How well do first-principles methods describe SrIrO3 (Pnma)?

### Bulk modulus
| source | value | notes |
|---|---|---|
| measured | 187.1 GPa | - |
| r2SCAN meta-GGA | 81 GPa | calculated |

### Band gap
| source | value | notes |
|---|---|---|
| measured | 0 eV | a metal, no gap |
| HSE06 hybrid DFT | 0.00 eV | calculated |